{"compound": "cubic perovskite ZrSrO3", "method": "DFT (PBEsol)", "theoretical band gap [eV]": 3.24}
{"compound": "Ir3Ni3GeSi2", "space_group": "P-6", "system": "-2.25% biaxial strain in the (0001) plane", "method": "r2SCAN meta-GGA", "N(E) within ~0.2 eV of EF [states/eV per atom]": 0.522}
{"compound": "berndtite (SnS2)", "space_group": "P-3m1, No. 164", "system": "(0001) plane strained biaxially by -3.6%", "experiment": "unstrained SnS2 (P-3m1): static permittivity 6.2 (along c, infrared reflectivity)", "method": "PBE+D3(BJ)", "static εr": 14.0}
{"compound": "Pd-Ni-Ag compound PdNiAg2", "space_group": "Pmmm, No. 47", "method": "DFT (PBE)", "cell volume per atom [Å³/atom]": 15.4}
{"compound": "calcium strontium oxide CaSrO4", "space_group": "I422, No. 97", "method": "MACE-MPA-0 (machine-learned potential)", "K0 [GPa]": 94}
{"compound": "Mo3C2Si", "space_group": "P6_3/mmc, No. 194", "method": "r2SCAN meta-GGA", "formation energy [eV/atom]": -0.03}
{"compound": "lead niobium oxide PbNb2O6", "space_group": "R3, No. 146", "method": "DFT (PBEsol)", "remark": "doubtful", "average electron effective mass [m₀]": 3.82}
{"compound": "C15 ScAl2", "space_group": "Fd-3m", "system": "+4.5% biaxial strain in the (001) plane, other dimensions held", "method": "WC", "lowest q = 0 optical phonon frequency ν_opt (minus sign if imaginary) [cm-1]": 131.3}
{"compound": "scandium tantalum carbide ScTaC2", "space_group": "P4/mmm, No. 123", "method": "r2SCAN meta-GGA", "N(E) within ~0.4 eV of EF [states/eV per atom]": 0.165}
{"compound": "Ti-Fe-Co-Ni compound TiFeCoNi", "space_group": "Pmm2, No. 25", "method": "MACE-MPA-0 (machine-learned potential)", "VRH shear modulus G [GPa]": 52.96, "Young's modulus E in the Hill approximation [GPa]": 143.9, "Hill-averaged Poisson ratio": 0.358, "polycrystalline longitudinal sound velocity [km/s]": 5.675, "aggregate shear-wave velocity VS [km/s]": 2.667, "elastic Debye temperature θD [K]": 386.8}
{"compound": "Si5C3", "space_group": "Cm, No. 8", "system": "[001]–[010] shear strain: +0.75%", "method": "MEAM (force field)", "elastic strain energy [meV per atom]": 0.202, "τ [GPa]": 0.683}
{"compound": "NiFe", "space_group": "C2/m", "system": "+0.75% biaxial strain in the (001) plane", "experiment": "unstrained NiFe (alloy, Fm-3m): saturation moment per atom 1.64 μB (magnetic induction)", "method": "DFT (PBEsol)", "total magnetic moment per atom [μ_B/atom]": 1.59}